DFT results

BiSbTe3, 2D sheet, biaxial in-plane strain ε = +0.8% | HSE06@PBE | calculated E_gap 1.15 eV
HfAlC2 in R-3m | optB88-vdW | calculated E_gap 0.00 eV
TaW7 in P2/m, -1.5% uniaxial strain along [001] | PET-OMat-S (machine-learned potential) | strain energy per atom 3.919 meV/atom | uniaxial stress (tension positive) -5.153 GPa
HfZrO4 in P-4m2, -2% biaxial strain in the (001) plane | DFT (PBEsol) | ε(0) 36.4; vs experiment: Hf0.5Zr0.5O2 (alloy): static permittivity 61 (10 nm film, 1 kHz, zero bias, oxygen-deficient (0.1 s ozone dose), mixed orthorhombic/tetragonal, small-signal capacitance)
InBPSb in R3m | r2SCAN meta-GGA | K0 77 GPa
Nb2O5 in Cmmm, uniaxial strain ∥ [001]: -1% | PET-OMAD-S (machine-learned potential) | mean atomic volume 13.6 Å³ per atom; vs experiment: unstrained Nb2O5 (C2/c): volume 11.91 Å³/atom (diffraction)
VHf3Si8 in C222 | r2SCAN meta-GGA | formation energy -0.43 eV atom⁻¹
Sn3Au in I4/mmm | PW91 (remark: doubtful: it includes the strain energy of another functional's geometry) | formation energy 0.08 eV atom⁻¹
KFeV2O7 in P2/c | PBE+U | formation energy -2.21 eV atom⁻¹
CdZn3O4 in Pm | DFT (PBE) | mean Cd-site bond distance (CN = 4) 2.200 Å
LaCuK2Cl6 in Fm-3m, at p = 2 GPa | DFT (PBEsol) | mean atomic volume 26.5 Å³ per atom
LuIn2AlO6 in R3 | SevenNet-l3i5 (machine-learned potential) | mean atomic volume 12.0 Å³ per atom